* Sr2LaTe3 (space group P-3m1), (10-10) surface, 11.9 Å film: vdW-DF work function 2.62 eV
* CdI2-type titanium(IV) telluride, sheet, 1 ML: LDA (remark: doubtful) work function 5.06 eV [experiment: TiTe2 (1T-CdI2 type, P-3m1): work function = 5.5 eV ((001) face, very-low-energy electron diffraction)]
* Ru2CaAs2(100) (space group I4/mmm), film 8.3 angstroms in thickness: GGA-PBEsol work function 4.21 eV
* SnZrTe4 (space group P2/m), sheet, 1 ML: rMS-RPBEl work function 5.16 eV
* GaCuZr(11-20) (space group P-6m2), film 4.1 angstroms in thickness: LDA work function 4.30 eV
* W3MoCr2 (space group P4/mmm), (110) surface, 8.6 Å film: r2SCAN+rVV10 work function 4.92 eV
* In3Hf2Mg(100) (space group Cmmm), film 8.3 angstroms in thickness: BEEF-vdW work function 4.25 eV
* Al3CuNi4(110) (space group P4/mmm), film 6.1 angstroms in thickness: GGA-PBEsol work function 4.89 eV
* Sb3Se4 (space group R-3m), sheet, 1 layer: r2SCAN+rVV10 (remark: doubtful) work function 4.57 eV
* tantalum monophosphide(100) (space group I4_1md), film 6.6 angstroms in thickness: r2SCAN+SOC work function 4.95 eV
* Ca2Rh6B (space group Fm-3m), (111) surface, 18.7 Å film: r2SCAN+rVV10 work function 4.03 eV
* MnBSi(010) (space group P2_1/m), film 7.1 angstroms in thickness: GGA-PBEsol work function 4.67 eV
* Y3Sb2Se (space group P-3m1), (11-20) surface, 8.5 Å film: GGA-PBEsol work function 3.66 eV
* Au4LaBa, (11-20) film, film thickness ~7 Å, plane indexed on the ordered lattice, Ag replacing the outermost Au atoms: HSE work function 3.23 eV
* Cu6NiCo(11-20) (space group P3m1), film 5.0 angstroms in thickness: r²SCAN work function 4.42 eV
* Zn3Ag2Au6(100) (space group C2/m), film 13.9 angstroms in thickness: r²SCAN work function 4.65 eV
* CuRh3(11-20) (space group P-6m2), film 8.0 angstroms in thickness: LDA work function 4.88 eV
* Ti2PBi(11-20) (space group P6_3/mmc), film 5.4 angstroms in thickness: GGA-PBEsol work function 4.26 eV
* AgAuMg2, (110) film, thickness ~9 Å, Cu replacing the outermost Ag atoms: PBEsol+SOC work function 3.98 eV
* IrNb2S6 (space group C2/m), sheet, layer count 2: rev-vdW-DF2 (remark: doubtful) work function 5.14 eV
* IrRh8 (space group I4/mmm), (001) surface, 7.6 Å film: GGA-PBEsol work function 5.25 eV
* Sc7Y3, (100) film, ~8 Å thick ({110} of the parent cubic lattice), outermost Sc replaced by Ti: GGA-PBEsol work function 3.15 eV
* AlZnLa(001) (space group C2/m), film 10.9 angstroms in thickness: LDA work function 2.91 eV
* Rh5V(010) (space group Cmmm), film 11.2 angstroms in thickness: r2SCAN+SOC work function 4.66 eV
* TiZn3, (0001) film, about 8 Å thick: SCAN+rVV10 work function 4.13 eV
* PtAg5, (10-10) film, about 13 Å thick ({11-20} on the underlying hexagonal axes): BLYP work function 3.88 eV
* Ni8InSn2 (space group Immm), (001) surface, 10.9 Å film: GGA-PBEsol work function 4.70 eV
* Al4Cu2Ti3(001) (space group C2/m), film 13.5 angstroms in thickness: r2SCAN+rVV10 work function 4.28 eV
* Rh3MgCa2(10-10) (space group P6_3/mmc), film 14.2 angstroms in thickness: GGA-PBEsol work function 3.06 eV
* Co6TaGe6(10-11) (space group P6/mmm), film 3.7 angstroms in thickness: GGA-PBEsol work function 4.73 eV
* Zr2MnCu (space group P4/mmm), (110) surface, 4.5 Å film: GGA-PBEsol work function 3.80 eV
* SnRuLa3, (010) film, slab thickness of about 7 Å, surface indexed in the ordered cell: PBEsol+SOC work function 2.33 eV